Calculated properties

Q: What does MACE-MPA-0 (machine-learned potential) give for tarbuttite (HZn2PO5)?
A: The mean atomic volume is 11.4 Å³/atom.
As measured, HZn2PO5 (P-1) has a volume of 10.82 Å³/atom (diffraction).

Task: estimate the r2SCAN+D3(BJ) result for an indium-for-germanium substitution in Sn2GeSiO8 (space group P2) (1 of 4 replaced).
Answer: net spin magnetic moment per cell 1 μ_B and maximum local spin moment 0.105 μ_B